Calculations on 1T-Sc₂CCl₂ with DFT-LDA yield a V/N of 16.9 Å³ per atom.
Calculations on MoV in Pm3̄m with r2SCAN meta-GGA (remark: without LO-TO splitting) yield a highest Γ-point phonon frequency of 297 cm⁻¹.
Calculations on InFBrI in R3m with r2SCAN+D3(BJ) yield a formation enthalpy of -1.38 eV per atom.
Calculations on Pb₂CdSnS₄ in Pmm2 with DFT (PBEsol) (remark: without LO-TO splitting) yield a highest Γ-point phonon frequency of 237 cm⁻¹.
Calculations on GaN (gallium(III) nitride) in P4₂/mnm (pressure: 12 GPa) with PET-MAD-S 1.6 (machine-learned potential) yield an isotropic average of the lattice thermal conductivity tensor at 300 K of 134.4 W/(m K), a κ_L perpendicular to c at 300 K of 120.0 W/(m K), a κ_L,c(300 K) of 163.4 W/(m K) and a mean phonon thermal conductivity κ_ph at 300 K, excluding phonon-isotope scattering of 147.0 W/(m K). Experimentally, GaN (P63mc) has a thermal conductivity of 2 W/(cm K), or 200 W/(m K) (single crystal, 1e+18 carriers per cm³, in the basal plane, 298 K, n-type, laser flash). Experimentally, GaN (P63mc) at ambient pressure has a thermal conductivity of 230 W/(m K) (295 K) and a thermal conductivity of 200 W/(m K) (along c).
Calculations on SnGeSi₄ in P3m1 (pressure: 8 GPa) with PET-OMAD-S (machine-learned potential) yield a V/N of 20.6 Å³ per atom.
With MACE-MPA-0 (machine-learned potential), we obtain for CdTa₂O₆ (cadmium metatantalate) in Imm2 a Voigt–Reuss–Hill shear modulus of 79.23 GPa, an E_VRH of 205.1 GPa, a Poisson's ratio from the Hill-averaged bulk and shear moduli of 0.294, a polycrystalline P-wave velocity of 5.854 km s⁻¹, a S-wave velocity of the polycrystalline material of 3.161 km s⁻¹ and an elastic Debye temperature θ_D of 443.7 K.
With r2SCAN meta-GGA, we obtain for KNa₂SbO₄ in I4̄2m a V/N of 16.1 Å³ per atom.